Computed values

VAu intermetallic (space group P4/nmm), at 16 GPa by r2SCAN -> computed band gap 0.0 eV
D019 GaFe$_3$ (space group P6$_3$/mmc) by PBEsol+DMFT -> computed band gap 0.0 eV
Cs$_2$KBr$_3$ (cesium potassium bromide) (space group P$\bar{3}$m1) by r2SCAN -> computed band gap 4.9 eV
Heusler SnCo$_2$Mn, -1.5% biaxial strain parallel to (001) by LDA -> computed band gap 0.0 eV
Ru$_2$RhNiAl$_4$ intermetallic (space group Pmm2), -3% axial strain along [100] at fixed cross-section by HISS -> computed band gap 0.0 eV
ordered MgTe$_{0.25}$Se$_{0.75}$ (space group P$\bar{4}$3m) by r2SCAN -> computed band gap 2.7 eV
AlB$_4$N$_5$ (space group I$\bar{4}$m2) by PBEsol+D3(BJ) -> computed band gap 3.2 eV
ordered RbMg$_{0.5}$Cd$_{0.5}$F$_3$ (space group Fm$\bar{3}$m), +2.25% biaxial (001) strain at constant perpendicular cell length by HSE06 -> computed band gap 7.1 eV
K$_2$H$_6$PbO$_6$ (space group R$\bar{3}$) by HSE06 -> computed band gap 3.8 eV
Mn2OsSi (space group Pmmm), +2.4% biaxial strain in the (100) plane by PBEsol (remark: doubtful) -> computed band gap 0.0 eV
In$_7$P$_4$Sb$_3$ (space group R3m) by HSE06 -> computed band gap 0.0 eV
Cu2InBTe4 (space group I-4) by r2SCAN -> computed band gap 1.0 eV
NbNiCuAl (space group F-43m), on the lattice of ZrNiCuAl by r2SCAN -> computed band gap 0.0 eV
Ba2BeAs2 (space group Cmc21) by WC -> computed band gap 0.0 eV
ordered Sn$_{0.1}$Ge$_{0.9}$ (space group Cm) by HSE06 -> computed band gap 0.3 eV; vs lab value: Sn0.1Ge0.9 (alloy, Fd-3m): smallest direct gap = 0.53 eV (film, 59 nm, 82 K, photovoltage spectroscopy)
ellisite (Tl$_3$AsS$_3$), using the Tl$_3$SbS$_3$ cell parameters by LDA -> computed band gap 0.7 eV
Sc3Co2Sn (space group P4/mmm) by LDA -> computed band gap 0.0 eV
SiO$_2$ (silica) (space group C222$_1$), +4.5% [001] uniaxial strain by PBEsol0 (remark: doubtful: the cell's symmetry or starting geometry may have kept it from a lower structure) -> computed band gap 8.1 eV; vs lab value: unstrained SiO2 (quartz, P3121): band gap = 9.0 eV (approximate)
Cu4Si (space group I4/m), +2.25% uniaxial strain along [001], other dimensions held by HISS -> computed band gap 0.0 eV
Nb$_6$CN$_5$ (space group Amm2) by HSEsol -> computed band gap 0.0 eV
Sc2O2ClBr (space group Pmm2) by HSE06+D3(BJ) -> computed band gap 4.9 eV
MnRh$_2$Ga intermetallic (space group Fm$\bar{3}$m) by HSE06 -> computed band gap 0.0 eV
Li$_2$CO$_3$ (lithium carbonate) (space group P6$_3$/mcm) by DD-PBE0 -> computed band gap 7.9 eV; vs lab value: Li2CO3 (C2/c): optical gap = 7.5 eV (roughly, between 7.1 and 7.6 eV by the onset's assumed shape, at 295 K, by reflection electron energy loss spectroscopy)
NbWS2Se2 (space group P-6m2, No. 187), using the WVS2Se2 cell parameters by HSE06+D3(BJ) -> computed band gap 0.0 eV